Simulation summary

| Crystal | Space group | Case | Method | Remark | Result | lab value |
|---|---|---|---|---|---|---|
| germanium telluride | - | slab model of the (11-20) surface, thickness of about 13 Å, with substitution of the outermost Ge by Pb | rev-vdW-DF2 | - | theoretical smallest direct gap 0.552 eV | - |
| hafnium titanate | Pmc21, no. 26 | - | GLLB-SC | - | theoretical band gap 5.06 eV | HfTiO4 (orthorhombic, Pbcn): optical gap = 3.42 eV (film, annealed, indirect allowed transition, XPS Hf:Ti 0.38:0.62, optical absorption) |
| GeSc2Se2Te2 | Pmm2, no. 25 | - | MACE-MPA-0 (machine-learned potential) | - | volume 26.8 Å³ per atom | - |
| Nb2AsP(010) | Imm2, no. 44 | 6.8 Å slab | optB88-vdW | - | density of states within about 0.2 eV of the Fermi level 0.657 states/eV per atom | - |
| Ti2N2ClBr | Pmm2, no. 25 | 2D sheet, 2L | PBE+D3(BJ) | - | cleavage energy 0.30 J/m² | - |
| Al2GaB3N6 | Cm, no. 8 | - | PET-OMat-S (machine-learned potential) | - | shear modulus (Hill average) 136.7 GPa; Young's modulus (Hill average) 343.9 GPa; highest zone-centre vibration of the computed cell 1018 cm⁻¹; energy of mixing from GaBN2 and AlBN2 in the R3m structure -1.885 meV/atom; Poisson's ratio (Hill average) 0.258; Vickers hardness (empirical estimate) 20.64 GPa | - |
| rhombohedral graphite (C) | R-3m | sheet, 3 layers | DFT-LDA | - | work function 4.53 eV | C (P63/mmc): work function = 4.8 eV (film, 7 layers, Kelvin probe force microscopy in ultra-high vacuum) |
| WSiC2 | R3m, no. 160 | - | DFT (PBEsol) | doubtful: it includes the strain energy of another functional's geometry | formation energy 0.30 eV per atom | - |
| LiTaO3 | Cmcm | neutral Ta-on-Li antisite, 30-atom cell | HSE03 | - | theoretical widest gap near the Fermi level 2.637 eV; theoretical gap between filled and empty levels 0.280 eV; net spin moment of the cell 2 μB; largest spin moment on one atom 0.607 μB | undoped LiTaO3 (R3c): optical gap = 4.64 eV (single crystal, optical absorption) |
| antimony trisulfide | R-3m, no. 166 | 2D sheet, 2L | PBE+D3(BJ) | - | mean distance to the nearest neighbour 2.702 Å; height between the outermost atoms 15.60 Å; mean spacing of the layers 9.101 Å | - |
| iron aluminum boride Fe2AlB2 | Cmmm, no. 65 | neutral iron on the aluminum site (Fe_{Al}), 25-site supercell | DFT (PBE) | - | largest shift of a host atom 0.071 Å | - |
| InGa2As3 | Imm2 | (010) surface, 12.5 Å film | DFT (PBE) | - | mean distance to the nearest neighbour 2.504 Å; distance between the film's outermost nuclei 11.10 Å; shortest distance between two atoms 2.459 Å | - |